Computed values

Compound, Space group, experiment, Functional, Volume [Å³/atom]
Mg4Sn2SiGeN8, P1, -, SevenNet-0 (machine-learned potential), 12.9
ordered Mg0.2Zn0.2Cd0.6O, Cm, -, SevenNet-l3i5 (machine-learned potential), 15.0
In6Te2SeS3, Cm, -, r2SCAN+D4, 30.4
hafnium zirconium nitride (HfZr5N6), C2/m, -, PET-OMAD-S (machine-learned potential), 11.7
sodium bismuth oxide (NaBiO2), C2/c, volume 15.60 Å³/atom (diffraction), PBE, 16.1
HfVPd2Ni4Ge4, I4mm, -, SevenNet-l3i5 (machine-learned potential), 14.1
ordered Hf0.25Zr0.75SiS, I4mm, -, PET-MAD-S 1.6+D3(BJ) (machine-learned potential), 16.7
Ga4TlRb3Se4Te4, C222, -, MACE-MPA-0 (machine-learned potential), 32.9
TaBiS2Se2, Cm, -, PBE+D3(BJ), 23.9
GeZrO4, Cmmm, GeZrO4 (I41/a): volume 10.41 Å³/atom (diffraction), PBEsol, 11.1
TaNbMo3, R3m, -, PET-OMat-S (machine-learned potential), 16.7
cadmium chloride, R-3m, volume 24.94 Å³/atom (diffraction), PBE+D3(BJ), 24.9
B20 chromium monosilicide, -, volume 12.33 Å³/atom (diffraction), PBEsol, 11.8
marcasite-type osmium diphosphide, -, volume 14.64 Å³/atom (diffraction), PBEsol, 14.6
W3Ge2Si4, C2/m, -, PBEsol, 13.9
lithium bismuthide, Immm, -, r2SCAN+SOC, 18.8
CaCl2, Fm-3m, CaCl2 (Pnnm): volume 28.09 Å³/atom (diffraction), PBE, 25.5
NiCu3 intermetallic, R-3m, -, SevenNet-0 (machine-learned potential), 11.5
Co2AgCu intermetallic, P1, -, MACE-MPA-0 (machine-learned potential), 13.1
Ce2Cu3Zn, Cm, -, MACE-MPA-0 (machine-learned potential), 19.4
ordered W0.5Mo0.5Te2, Pmn2_1, -, PBE+D3(BJ), 24.3
InB2N3, P6_3/mcm, -, rev-vdW-DF2, 12.2
2H graphite (carbon), -, volume 8.82 Å³/atom (diffraction), r2SCAN+rVV10, 8.7
MnFePdPt5 intermetallic, Amm2, -, MACE-MPA-0 (machine-learned potential), 15.1